Calculated properties

Zr5PdSb3 (P63/mcm)
functional: r2SCAN
density: 8.08 g cm⁻³
energy above the convex hull of competing phases: -18 meV per atom
cohesive energy (E$_{coh}$): 5.30 eV per atom
electronic DOS g(E$_F$): 0.60 per eV per atom

WZ indium monophosphide, copper substitutional on indium (CuIn)
functional: the study of a defect (r2SCAN, against HSE06's band edges)
defect formation enthalpy at mid-gap E$_F$ under the growth conditions most favourable to the defect: 1.49 eV

Cr1 La7 O48 Sb8 Ti8 (#149)
functional: r2SCANh
remark: the magnetic order is undecided
largest site-resolved magnetic moment: 2.68 Bohr magnetons
saturation magnetization: 0.04 T

zinc blende gallium monoarsenide (#216), neutral gallium-site vacancy (VGa)
functional: r2SCAN+rVV10 with the RPA's correction
V_Ga formation energy (RPA-corrected): 3.71 eV

Zn2SiS4 (I-4)
functional: r2SCAN+rVV10
calculated band-gap energy: 3.2 eV

O4 Ra1 Sr1 (#12)
functional: r2SCAN+rVV10
bulk modulus B: 80 GPa

bromellite (beryllium monoxide)
functional: G₀W₀@r2SCAN
calculated G₀W₀ quasiparticle band gap: 11.23 eV
measured: band gap 10.6 eV (wurtzite)

Bi1 O3 Tl1 (#33)
functional: rev-vdW-DF2
density: 9.93 g cm⁻³
energy above the convex hull of competing phases: 19 meV per atom

Be1 C1 N2 (#119)
functional: HSE06
calculated band-gap energy: 5.0 eV

In1 Mo1 O4 (#65)
functional: r2SCAN+rVV10
shear modulus μ: 86 GPa
modulus of elasticity: 228 GPa

Gd6 O12 W1 (#148)
functional: HSE06
calculated direct band gap: 4.42 eV

MnFe3O5 (Cmcm)
functional: r2SCAN+U+rVV10
remark: the magnetic order is undecided
magnetization M: 0.0 Bohr magnetons per atom

ZnGa2TiN4 (I-42m)
functional: r2SCAN+rVV10
magnetization M: 0.0 Bohr magnetons per atom

Cu2 Se3 Si1 (#9)
functional: r2SCAN+rVV10
ΔE$_f$: -0.3 eV per atom

Mg1 Sc2 Si2 (#127)
functional: r2SCAN
ΔE$_f$: -0.7 eV per atom

O6 Os1 Ra2 Sr1 (#225)
functional: r2SCAN
magnetization M: 0.0 Bohr magnetons per atom